Crystal & Symmetry & System & observed & Theory & Remark & Result \\
\hline
Sr4Bi2O & I4mm & - & - & HSE & - & computed lowest direct bandgap 1.60 eV; computed electronic band gap Eg with SOC included 0.89 eV \\
Al2SeO6 & Pnnm & - & - & r²SCAN & - & computed lowest direct bandgap 3.43 eV \\
PbGe2I6 & R-3m & - & - & HSE & - & computed lowest direct bandgap 2.54 eV \\
CuCrAs2Se6 & C2 & - & - & HSE & - & computed lowest direct bandgap 1.26 eV \\
monazite-type NdAsO4 & - & - & - & HSE & 4f levels left out & computed lowest direct bandgap 6.29 eV; computed electronic band gap Eg with SOC included 6.22 eV \\
Ga2SiTe & I-42d & - & - & HSE & - & computed lowest direct bandgap 1.55 eV \\
Ba2Fe2OS2F2 & I4/mmm & - & - & r2SCANh & - & computed lowest direct bandgap 2.27 eV; computed electronic band gap Eg with SOC included 2.20 eV; crystal density 5.17 g/cm3; formation energy ΔEcp relative to the most competing phases 11 meV/atom \\
M'-YTaO4 & P2/c & - & YTaO4 (C2/c): optical gap = 5.0 eV (single crystal, absorption edge from Tauc plots of polarized transmittance); YTaO4 (M' monoclinic, P2/c): density = 7.55 g/cm³ (lightly doped phosphor) & HSE & - & computed lowest direct bandgap 6.15 eV; crystal density 7.53 g/cm3; formation energy ΔEcp relative to the most competing phases -61 meV/atom \\
ordered Mg0.75Hg0.25Se & P-43m & - & - & r²SCAN & - & computed lowest direct bandgap 1.83 eV \\
LuBiTe3 & R3m & - & - & HSE & - & computed lowest direct bandgap 1.42 eV; computed electronic band gap Eg with SOC included 0.09 eV \\
ordered MgGeAs1.5P0.5 & C2 & - & - & HSE & - & computed lowest direct bandgap 1.83 eV \\
HgGa4Sb4Te & R3m & - & - & HSE & - & computed lowest direct bandgap 0.57 eV; computed electronic band gap Eg with SOC included 0.30 eV \\
ZrGeO4 & I41/a & - & - & HSE & - & computed lowest direct bandgap 5.98 eV; crystal density 6.07 g/cm3; formation energy ΔEcp relative to the most competing phases -15 meV/atom \\
Bi4Si5O14(AsO4) & Pm & - & - & HSE & - & computed lowest direct bandgap 3.18 eV; crystal density 5.55 g/cm3; formation energy ΔEcp relative to the most competing phases 73 meV/atom \\
La2SiO4(CN2) & P2_1/c & - & - & HSE & - & computed lowest direct bandgap 5.63 eV \\
Al2CS & R-3m & - & - & HSE & - & computed lowest direct bandgap 3.97 eV \\
Al4SnC4 & P6_3mc & - & - & HSE & - & computed lowest direct bandgap 2.41 eV; computed electronic band gap Eg with SOC included 1.45 eV; crystal density 4.08 g/cm3; formation energy ΔEcp relative to the most competing phases 222 meV/atom \\
AgAlSnSe4 & I-4 & - & AgAlSnSe4 (tetragonal): band gap = 1.85 eV & HSE & - & computed lowest direct bandgap 2.10 eV; computed electronic band gap Eg with SOC included 1.99 eV \\
NdFeO3 perovskite & - & - & optical gap = 2.06 eV (orthorhombic) & r2SCANh & 4f levels left out & computed lowest direct bandgap 3.08 eV; computed electronic band gap Eg with SOC included 3.07 eV \\
orthorhombic ZnGeN2 & Pna21 & no spin & ZnGeN2 (Pna21): band gap = 3.4 eV (vapor-liquid-solid grown, photoluminescence) & r2SCANh & - & computed lowest direct bandgap 3.13 eV; crystal density 6.12 g/cm3 \\
Ga3BN4 & Cm & - & - & HSE & - & computed lowest direct bandgap 3.67 eV; computed electronic band gap Eg with SOC included 3.67 eV; crystal density 5.79 g/cm3; formation energy ΔEcp relative to the most competing phases 281 meV/atom \\
SrAlH5 & Pnma & - & - & HSE & - & computed lowest direct bandgap 4.25 eV; computed electronic band gap Eg with SOC included 4.22 eV \\
CsB3O5 & P2_12_12_1 & - & optical gap = 7.42 eV (absorption edge) & HSE & - & computed lowest direct bandgap 6.96 eV \\
RbSeS4 & P-1 & - & - & HSE & - & computed lowest direct bandgap 1.84 eV; computed electronic band gap Eg with SOC included 1.78 eV \\
Na3Mg2SbS6 & C2/m & - & - & HSE & - & computed lowest direct bandgap 2.20 eV; computed electronic band gap Eg with SOC included 2.12 eV; crystal density 2.98 g/cm3; formation energy ΔEcp relative to the most competing phases -2 meV/atom \\
CoTeO4 & P2_1/c & - & band gap = 2.42 eV (dirutile-type monoclinic, optical absorption spectroscopy) & HSE & - & computed lowest direct bandgap 2.15 eV; crystal density 6.22 g/cm3; formation energy ΔEcp relative to the most competing phases -68 meV/atom \\
Dy3GaO6 & Cmc21 & - & - & HSE & 4f levels left out & computed lowest direct bandgap 5.46 eV; computed electronic band gap Eg with SOC included 5.32 eV \\
Th3P4-type Hf3N4 & - & - & band gap = 1.8 eV (cubic Th3P4 type, nearly direct; spectroscopy combined with theory, soft X-ray spectroscopy) & HSE & - & computed lowest direct bandgap 1.95 eV; computed electronic band gap Eg with SOC included 1.83 eV \\
ordered CuGaTe1.5Se0.5 & C2 & - & - & HSE & - & computed lowest direct bandgap 1.27 eV; computed electronic band gap Eg with SOC included 1.08 eV \\
monoclinic HfO2 & P21/c & - & smallest direct gap = 5.61 eV (monoclinic, powder, 300 K, diffuse reflectance), band gap = 5.8 eV (monoclinic) & HSE & - & computed lowest direct bandgap 5.76 eV; computed electronic band gap Eg with SOC included 5.68 eV \\
Gd2O2Se & P-3m1 & - & band gap = 3.6 eV (powder) & HSE & - & computed lowest direct bandgap 3.36 eV \\
Ca4SiN4 & P2_1/c & - & - & r²SCAN & - & computed lowest direct bandgap 1.85 eV \\